Computed values

Formula  Symmetry  System  Method  Remark  Result  experiment
hexagonal YSc3N2  P63/mmc  under 2 GPa  MVS  -  N(E) within ~0.4 eV of E_F 0.689 states/eV per atom  -
rhombohedral Al3PO7  R3m  -  rSCAN  -  hole effective mass m_h* harmonically averaged over directions 2.737 m_0  -
Hf2SnSiO8  P2/m  -  MS1  -  m_e* 0.47 m_0  -
orthorhombic CuPd2Ge  Pmmn  constrained to the Pd2CuSn lattice  r²SCAN  -  calculated bandgap 0.00 eV  -
monoclinic Ag2CeK2S4  C2/m  -  HSE  -  calculated bandgap 1.42 eV  -
La2FeAlO6  C2/m  +3% biaxial strain in the (001) plane  mBJ  -  net spin moment 0.50 μB/atom  -
tetragonal V4O5  I4/m  -  HSE  -  highest spin moment of any atom 2.269 Bohr magnetons  -
tetragonal AlPd7  I4/mmm  (001) in-plane biaxial strain of -1.6%  MEAM (force field)  -  E_strained − E_unstrained 3.225 meV/atom; average in-plane stress (tensile positive) -2.194 GPa  -
orthorhombic VLaSrO4  Fmm2  -  r²SCAN  -  V/N 13.4 Å^3/atom  -
tetragonal SnCo2Ni5  I4/mmm  under 10 GPa  HSE03  -  net spin moment 0.86 μB/atom  -
monoclinic C2H4N2Te2  P21/c  -  HSE06+D3(BJ)  doubtful  hole effective mass m_h* harmonically averaged over directions 1.061 m_0  -
cubic UGe3  Pm-3m  -  HSE  -  V/N 17.9 Å^3/atom  volume 18.60 Å³/atom (diffraction)
rhombohedral CeNF  R-3m  -  SevenNet-0 (machine-learned potential)  -  formation enthalpy -2.61 eV per atom  -
tetragonal Al2AuPtLa  P4/nmm  constrained to the LaPtAuGa2 lattice  r²SCAN  -  N(E) within ~0.2 eV of E_F 0.566 states/eV per atom  -
monoclinic TeAsI  Cm  Pm-type order, 50% pairs of dissimilar atoms  DFT-LDA  doubtful: it includes the strain energy of another functional's geometry  relative energy E_rel (reference: P21/m ordering) -10.98 meV/atom  -
CsCl-type SnTe  -  under 4 GPa  r²SCAN  -  N(E) within ~0.2 eV of E_F 0.615 states/eV per atom; Fermi-surface average of v_F 8.723 10⁵ m/s  -